Calculated properties

compound, space group, method, V/N [Å3/atom], experiment
B1 Bi1 O3, "R-3c, no. 167", optB86b-vdW, 13, B1 Bi1 O3 (P21/c): volume = 13.07 Å³/atom (diffraction)
CeZrAs4, Pmn21, r2SCAN, 21, -
HfBe3B2, P6/mmm, r2SCAN, 9, -
B4 Ca1 Fe2 Os2, "P-4, no. 81", PBE, 12, -
Ca2 Fe3 O12 Sb2, "C2/m, no. 12", r2SCAN+U, 13, -
Ba14 Er5 Nb1 O24, "R-3, no. 148", HSE06, 18, -
V3N, I-42m, r2SCAN, 11, -
Au1 Bi1 Fe1 La1 O6, "Pc, no. 7", r2SCAN+U, 14, -
Rh5 Y1, "P6/mmm, no. 191", PBE, 17, volume = 16.38 Å³/atom (diffraction)
Dy1 Fe1 Ge2, "P21/m, no. 11", r2SCAN, 18, -
K6 Te5, "R-3, no. 148", PBE, 46, -
Cu4 S3 Tl1, "P4/mmm, no. 123", r2SCAN, 18, -
Cs2 S3 Sn1, "C2/m, no. 12", r2SCANh, 37, -
Ga3 P1 Te3, "Cm, no. 8", HSEsol, 27, -
AlSbO4, P-421m, r2SCAN, 10, -
FeSbO4, I41md, PBE0, 11, -
Zr2Ir5AlB2, P4/mbm, PBE, 14, -
Mn3O2(SO4)2, P21/c, r2SCAN, 12, -
SrMnO2, P3121, r2SCAN+U, 16, -
Au1 In2, "Fmm2, no. 42", r2SCAN, 25, Au1 In2 (Fm-3m): volume = 22.91 Å³/atom (diffraction)
Ba1 La1 P1 S1, "Pnma, no. 62", r2SCAN+rVV10, 31, -
Ba3 Mn1 O5, "I4/mcm, no. 140", r2SCAN+U, 17, -
Ca2MgMn2As2O2, R-3m, r2SCAN, 16, -
Au1 Br6 Cu1 K2, "P21/c, no. 14", r2SCAN+rVV10, 29, -